## Sr<sub>2</sub>HgMoO<sub>6</sub> [I4/m, tetragonal]
DFT (r2SCAN) results
cell volume per atom: 14.0 Å^3/atom

## RbAgO<sub>2</sub> [C2/c, monoclinic]
DFT (PBEsol) results
cell volume per atom: 21.6 Å^3/atom

## MoGeP [P4/nmm, tetragonal]
DFT (PBEsol) results
cell volume per atom: 14.8 Å^3/atom

## CuGaCl<sub>4</sub> [I-4, tetragonal], +2% biaxial strain in the (001) plane
DFT (PBEsol) results
cell volume per atom: 25.8 Å^3/atom
measured: unstrained CuGaCl4 (P-42c): volume = 24.90 Å³/atom (288 K, diffraction)

## NaLiSn<sub>2</sub>Cl<sub>6</sub> [R3, rhombohedral]
hybrid DFT (HSE06) results
cell volume per atom: 29.2 Å^3/atom

## AsSb3STe5 [R3m]
r2SCAN+rVV10 results
cell volume per atom: 30.0 Å^3/atom

## RbNa<sub>2</sub>BN<sub>2</sub> [I4/mmm, tetragonal]
PET-MAD-S 1.6 (machine-learned potential) results
cell volume per atom: 15.6 Å^3/atom

## Li<sub>2</sub>CdGeSe<sub>2</sub>Te<sub>2</sub> [Fmm2, orthorhombic]
HSE12s results
cell volume per atom: 27.6 Å^3/atom

## Sc<sub>3</sub>AsS<sub>2</sub>Se<sub>4</sub> [Cm, monoclinic]
BEEF-vdW results
cell volume per atom: 24.7 Å^3/atom

## Cd<sub>4</sub>ZnS<sub>4</sub>Te [Imm2, orthorhombic]
DFT (r2SCAN) results
cell volume per atom: 25.8 Å^3/atom

## K₂AgIrCl₆ [P3̄m1]
PET-OMat-S (machine-learned potential) results
cell volume per atom: 29.5 Å^3/atom

## Ba<sub>2</sub>ZnO<sub>2</sub>I<sub>2</sub> [C2/m, monoclinic]
PBEsol+D3(BJ) results
cell volume per atom: 25.5 Å^3/atom

## Cs₃Li₂P₂Rb [Pm], [100] axis strained uniaxially by +3%
rev-vdW-DF2 results
cell volume per atom: 35.0 Å^3/atom

## MgTe [R3m, rhombohedral]
mBEEF results
cell volume per atom: 33.7 Å^3/atom
measured: MgTe (P63mc): volume = 33.00 Å³/atom (diffraction)

## InGa<sub>6</sub>As<sub>5</sub>Sb<sub>2</sub> [Imm2, orthorhombic], at 4.5 GPa
DFT (PBEsol) results
cell volume per atom: 23.5 Å^3/atom

## AuPd<sub>2</sub>In [P4/mmm, tetragonal]
OFR2 results
cell volume per atom: 16.3 Å^3/atom

## In<sub>2</sub>Al<sub>2</sub>P<sub>3</sub>As [Pmm2, orthorhombic]
DFT (PBEsol) results
cell volume per atom: 23.4 Å^3/atom

## EuGe2-type BaSi<sub>2</sub>, +0.75% biaxial strain in the (10-10) plane
SOGGA results
cell volume per atom: 24.2 Å^3/atom
measured: unstrained BaSi2 (P-3m1): volume = 25.20 Å³/atom (diffraction)

## ZnN<sub>6</sub> [C2, monoclinic], -0.8% biaxial strain in the (001) plane
DFT (r2SCAN) results
cell volume per atom: 13.9 Å^3/atom

## galena (PbS) [Fm-3m]
DFT (r2SCAN) results
cell volume per atom: 26.7 Å^3/atom
measured: volume = 26.06 Å³/atom (250 K, diffraction)

## TiNbPt6 [P4/mmm]
vdW-DF-C09 results
cell volume per atom: 15.2 Å^3/atom

## Lu<sub>3</sub>TlC [Pm-3m, cubic]
DFT (PBEsol) results
cell volume per atom: 21.0 Å^3/atom

## Ga<sub>4</sub>Te<sub>5</sub>Se [Cm, monoclinic]
PET-OMAD-S+D3(BJ) (machine-learned potential) results
cell volume per atom: 27.4 Å^3/atom

## MgCd<sub>2</sub>Zn<sub>2</sub>S<sub>5</sub> [Imm2, orthorhombic]
BLYP results
cell volume per atom: 24.5 Å^3/atom